DFT results

VO2F (space group Cc) / HSE06 / calculated bandgap: 2.9 eV
TbH3 (space group Fm-3m) / HSE06 (remark: 4f levels left out) / calculated bandgap: 0.0 eV
Cr2GeVTe6 (space group R3) / r2SCAN+rVV10 / calculated bandgap: 0.0 eV
KSi2O3N (space group P6_322) / HSE06 / calculated bandgap: 5.6 eV
Ni5GaP2 (space group Immm) / r2SCAN / calculated bandgap: 0.0 eV
Y2CdCl8 (space group C2/m) / HSE06 / calculated bandgap: 5.0 eV
Ca2N2S (space group C2/c) / HSE06 / calculated bandgap: 1.7 eV
Li2BaSnS4 (space group I-42m) / HSE06 / calculated bandgap: 3.6 eV [measured: band gap 3.07 eV (powder)]
CrV5O12 (space group C2) / HSE06 / calculated bandgap: 2.1 eV
AuZnGa2 (space group P2_1/m) / r2SCAN / calculated bandgap: 0.0 eV
SmCu2O4 (space group C2/c) / HSE06 (remark: 4f levels left out) / calculated bandgap: 1.9 eV
Mn12O5F19 (space group P1) / HSE06 / calculated bandgap: 0.0 eV
Mg2CuIn (space group Amm2) / r2SCAN / calculated bandgap: 0.0 eV
CaCu3S3 (space group R-3) / HSE06 / calculated bandgap: 0.0 eV
FrTlI2 (space group R-3m) / HSE06 / calculated bandgap: 3.6 eV
RbPd2H (space group Fd-3m) / HSE06 / calculated bandgap: 1.2 eV
AlCrV2O6 (space group R3) / HSE06 / calculated bandgap: 2.6 eV
CH5PO3N2 (space group P-1) / HSE06 / calculated bandgap: 5.8 eV
Tb3YN4 (space group Cmmm) / HSE06 (remark: 4f levels left out) / calculated bandgap: 0.9 eV
Sc2O2Se (space group Fddd) / HSE06 / calculated bandgap: 3.0 eV
RaGe6N8 (space group Imm2) / HSE06 / calculated bandgap: 4.2 eV
TiMo7 (space group R-3m) / r2SCAN / calculated bandgap: 0.0 eV
BaIn2Si3O10 (space group P2_1/m) / r2SCAN / calculated bandgap: 3.8 eV
Sc6ZnGa5 (space group Cmmm) / r2SCAN / calculated bandgap: 0.0 eV
FePt6Au (space group P4/mmm) / r2SCAN / calculated bandgap: 0.0 eV
Rb2FeSe2 (space group Ibam) / HSE06 / calculated bandgap: 2.9 eV
Ca3BeON2 (space group P4/mmm) / HSE06 / calculated bandgap: 2.3 eV
BaTa3Se6 (space group P6_3/mcm) / HSE06 / calculated bandgap: 0.0 eV
NaNiAsO4 (space group R-3) / HSE06 / calculated bandgap: 4.8 eV
FeRhSe4 (space group P2_1/c) / HSE06 / calculated bandgap: 0.0 eV
CuF2 (space group Cmmm) / r2SCAN / calculated bandgap: 1.3 eV
(PCl4)(ICl2) (space group P-421m) / HSE06 / calculated bandgap: 3.3 eV